Computed values

GGA-PBE predicts that PbZrO3 (Amm2, orthorhombic) (+1.5% (100) biaxial strain) has a volume of 15.3 Å³ per atom. Experimentally, unstrained PbZrO3 (Amm2) has a volume of 14.36 Å³/atom (diffraction).

GGA-PBE gives Mg3STe2 (I-4m2) an elastic constant C33 of 45.62 GPa, an elastic constant C44 of 19.07 GPa, a Poisson's ratio (Hill average) of 0.342, a longitudinal speed of sound in a polycrystal of 4.203 km/s, a transverse speed of sound in a polycrystal of 2.060 km/s and an elastic Debye temperature of 221.3 K.

GGA-PBE predicts that ScNbSb2Cl2 (P-6m2, hexagonal) (remark: doubtful: it includes the strain energy of another functional's geometry) has an energy of formation of -0.59 eV per atom.

r²SCAN predicts that Cd2MgWO6 (I4/m, tetragonal) has a mean electron mass of 0.34 electron masses.

GGA-PBEsol predicts that WTiSi2 (Pmc21) (+2% biaxial strain in the (001) plane) has a density of states within about 0.2 eV of the Fermi level of 0.696 states/eV per atom, an energy relative to the unstrained cell of 11.43 meV/atom and a mean in-plane stress, positive in tension of 6.528 GPa.

MACE-MPA-0 (machine-learned potential) gives CdMn3Te4 (P-3m1, trigonal) (external pressure of 3 GPa) a volume of 23.7 Å³ per atom.

LDA+U gives Ba2FeNbO6 (P4/mmm) (+3% biaxial strain in the (001) plane, other dimensions held) (remark: not the ground state) a calculated band gap of 0.00 eV.

GGA-PBE predicts that In2GaSb3 (P3m1, trigonal) has an energy of formation of -0.12 eV per atom.

GGA-PBE gives SrHfSb2Te2 (P4mm, tetragonal) an elastic constant C44 of 20.77 GPa, a Poisson's ratio (Hill average) of 0.281, a longitudinal speed of sound in a polycrystal of 3.472 km/s, a transverse speed of sound in a polycrystal of 1.916 km/s and an elastic Debye temperature of 207.1 K.

SevenNet-0 (machine-learned potential) predicts that hcp Hf (P6_3/mmc, hexagonal) has a volume of 22.5 Å³ per atom. In experiments on Hf (P63/mmc), the volume is 22.38 Å³/atom (diffraction).

GGA-PBEsol predicts that ordered K0.4Na0.6F (I4/mmm, tetragonal) has a volume of 15.3 Å³ per atom.

PBE+U predicts that Na2VWO6 (Pnn2) has an energy of formation of -2.30 eV per atom.